Computed values

compound	symmetry	system	method	result	experiment
tetragonal ZrTiCoSi$_{2}$	I$\bar{4}$m2	-	PBEsol	unit-cell parameter a 3.758 Å; c-axis lattice parameter 10.59 Å	-
monoclinic GeSi$_{5}$N$_{8}$	Pm	-	PBEsol	unit-cell parameter a 7.680 Å; cell parameter along the b axis 2.939 Å; c-axis lattice parameter 7.703 Å	-
trigonal HgZnS$_{2}$	P3m1	gallium substitutional on mercury, substituted fraction x = 1/9	PBEsol	unit-cell parameter a 3.937 Å; c-axis lattice parameter 6.587 Å; volume change per atom -0.427 %	-
monoclinic Sn$_{3}$S$_{5}$Se	Cm	-	PBE+D3(BJ)	unit-cell parameter a 13.34 Å; cell parameter along the b axis 3.698 Å; c-axis lattice parameter 8.670 Å; conventional unit cell angle β 103.8 degrees	-
TaNb2CN2	P3m1	Zr substituting for Nb (next to 3 C and 3 N), 1 in 8	PBE	unit-cell parameter a 3.004 Å; c-axis lattice parameter 8.642 Å; average nearest-neighbor distance at the 6-coordinate dopant site 2.307 Å; volume change per atom 1.181 %	-
tetragonal NaLi$_{3}$H$_{8}$N$_{4}$	I$\bar{4}$	-	PBEsol	unit-cell parameter a 4.971 Å; c-axis lattice parameter 11.51 Å	a = 5.072, c = 11.478 Å (X-ray diffraction)
palmierite-type Sr$_{3}$P$_{2}$O$_{8}$	-	-	r²SCAN	unit-cell parameter a 5.393 Å; c-axis lattice parameter 19.82 Å	a = 5.389, c = 19.79 Å (rhombohedral, hexagonal axes)
6H-perovskite Ba$_{3}$CaRu$_{2}$O$_{9}$	-	-	r²SCAN	unit-cell parameter a 5.917 Å; c-axis lattice parameter 14.34 Å	a = 5.891, c = 14.571 Å (diffraction)
monoclinic Pt$_{2}$PdNiSi$_{4}$	Pm	-	PBE	unit-cell parameter a 5.491 Å; cell parameter along the b axis 3.544 Å; c-axis lattice parameter 5.975 Å	-
NbWSi4	C2/m	Ga substituting for Si (next to 2 Nb, 5 Si and 3 W), 8.33% Ga	PBE	unit-cell parameter a 8.743 Å; cell parameter along the b axis 3.259 Å; c-axis lattice parameter 6.527 Å; average nearest-neighbor distance at the 10-coordinate dopant site 2.694 Å; volume change per atom 1.170 %	-
rhombohedral Ge$_{9}$Si	R3m	phosphorus substitutional on germanium (site 8 of 9), 3.7% P substitution	LDA	unit-cell parameter a 3.981 Å; c-axis lattice parameter 47.93 Å; average nearest-neighbor distance at the 4-coordinate dopant site 2.382 Å; volume change per atom -0.030 %	-
NaBiS2	R-3m	-	PBEsol	unit-cell parameter a 4.013 Å; c-axis lattice parameter 20.16 Å	-
monoclinic InGa$_{3}$N$_{4}$	Pm	silicon substitutional on gallium (site 3 of 3), 8.33% Si substitution	PBEsol	unit-cell parameter a 5.338 Å; cell parameter along the b axis 3.249 Å; c-axis lattice parameter 5.669 Å; average nearest-neighbor distance at the 4-coordinate dopant site 1.794 Å; volume change per atom -0.306 %	-
Se	P3121	-	PBE+D3(BJ)	unit-cell parameter a 4.067 Å; c-axis lattice parameter 5.131 Å	a = 4.36, c = 4.95 Å (298 K, crystalline)
VNbCN	P3m1	under -1.5% of biaxial strain in the (0001) plane	PBEsol	unit-cell parameter a 2.877 Å; c-axis lattice parameter 5.260 Å	-
tetragonal BiOI	P4/nmm	Sn substituting for Bi, 1 in 8	rev-vdW-DF2	unit-cell parameter a 3.999 Å; c-axis lattice parameter 9.207 Å; average nearest-neighbor distance at the 4-coordinate dopant site 2.258 Å; volume change per atom -0.725 %	-